[HSE06] tetragonal MgLiBN2 [I-4m2, #119]: formation energy = -0.97 eV/atom
[r2SCAN] tetragonal intermetallic Ru2VGa [I4/mmm, #139]: spin polarisation of the current, negative for the minority spin = 0.0 %, lowest plasma frequency of any direction = 1.08 eV, highest plasma frequency of any direction = 1.18 eV, resistivity times mean free path = 110.9 10⁻¹⁶ Ω m², resistivity times mean free path, along the best axis = 105.8 10⁻¹⁶ Ω m², resistivity times mean free path, along the worst axis = 122.8 10⁻¹⁶ Ω m²
[r2SCAN] Cs2CO3 [P21/c]: volume = 21.2 Å³/atom [lab value: volume = 21.21 Å³/atom (diffraction)]
[rev-vdW-DF2] β-AuSe [C2/m]: formation energy = -0.06 eV/atom [lab value: formation enthalpy = -7.95 kJ/mol (powder, 298.15 K, Knudsen effusion vapour pressure)]
[r2SCAN+rVV10] tetragonal K2BaBr4 (potassium barium bromide) [I-42d, #122]: hydrostatic piezoelectric coefficient = 0.0 pC/N, largest piezoelectric shear coefficient = 8.3 pC/N, largest coupling of a shear thickness vibration = 0.9 %
[r2SCAN] Sc2TlC [P63/mmc]: density = 6.82 g/cm³, energy above competing phases = -3 meV/atom, cohesive energy = 5.08 eV/atom, states at Fermi level = 0.24 per eV per atom
[r2SCAN+rVV10] monoclinic Nb2BaO3N2 [C2/m, #12]: density = 6.03 g/cm³, energy above competing phases = 56 meV/atom, cohesive energy = 6.61 eV/atom
[r2SCAN] cubic intermetallic LaIr2 [Fd-3m, #227]: resistivity at 300 K of a square wire 8 nm wide in r2SCAN = 99.0 μΩ cm
[r2SCAN] Pd2HfIn [Fm-3m]: magnetic moment = 0.00 μB/atom
[HSE06] monoclinic Zr2TiBr6 (zirconium titanium bromide) [Cm, #8]: calculated band gap = 1.06 eV
[r2SCAN] rhombohedral RaNbO3 (radium niobium oxide) [R-3m, #166]: magnetic moment = 0.00 μB/atom
[r2SCAN+rVV10] K3Ba2Bi3 [I-42m]: magnetic moment = 0.00 μB/atom
[r2SCAN] Re2Al [I4/mmm]: density = 15.57 g/cm³, energy above competing phases = -67 meV/atom, cohesive energy = 6.53 eV/atom, states at Fermi level = 0.46 per eV per atom
[r2SCAN] MgHfSb [I4/mmm]: volume = 23.0 Å³/atom
[r2SCAN+rVV10] NaBeAs [P63/mmc]: lowest optical vibration at Γ = 71 cm⁻¹, highest vibration at Γ, with the longitudinal shift = 625 cm⁻¹
[a constant relaxation time in r2SCAN with spin-orbit coupling] rhombohedral intermetallic Li4CaBi2 [R-3m, #166], temperature: 600: Seebeck coefficient without doping at 600 K = -3 μV/K
[r2SCAN+rVV10] orthorhombic VLi2O2N [Cmc2_1, #36]: magnetic moment = 0.00 μB/atom
[PBEsol, from the optical spectrum] rhombohedral ordered Hf0.5Zr0.5N [R-3m, #166], wavelength: 633, thickness: 10: plasma energy of the free electrons = 8.23 eV
[r2SCAN] orthorhombic Th3Cd2C (thorium cadmium carbide) [Cmmm, #65]: spin polarisation of the current, negative for the minority spin = 0.0 %, lowest plasma frequency of any direction = 2.93 eV, highest plasma frequency of any direction = 4.25 eV, resistivity times mean free path = 18.8 10⁻¹⁶ Ω m², resistivity times mean free path, along the best axis = 13.8 10⁻¹⁶ Ω m², resistivity times mean free path, along the worst axis = 25.9 10⁻¹⁶ Ω m²
[an optimally tuned hybrid (PBE-based)] GaGeP [Pmn21]: tuned share of exact exchange at short range = 27.8 %, spread of the Wannier function that it's tuned on = 2.30 Å²
[r2SCAN with spin-orbit coupling] trigonal HgCs4TeF4 [P3m1, #156]: overall share of the conduction edge's spins on one axis in r2SCAN = 50 %, valley splitting of the valence edge in r2SCAN = 0.000 meV
[r2SCAN] ScHfTi2N4 [P63/mmc]: share of sunlight that a flat surface absorbs = 43 %, plasmonic quality −ε1/ε2 at 633 nm = 0.95, reflectance at 633 nm = 65 %, contrast of the reflectance between polarisations at 633 nm = 16 points, ratio of the second-greatest to the greatest of the three principal plasma energies = 0.85
[PBEsol with the coupling to phonons] Zr2CuSb3 [P-4m2]: Sommerfeld coefficient γ = 11.86 mJ/(mol K²)
[r2SCAN] trigonal SnLaSbO6 [P312, #149]: density-of-states mass of the electrons = 0.47 mₑ, electron mass in the lightest direction = 0.44 mₑ, electron mass in the heaviest direction = 0.56 mₑ, electrons' distance to the next band at their edge = 1.53 eV, density-of-states mass of the holes = 15.09 mₑ, hole mass in the lightest direction = 3.31 mₑ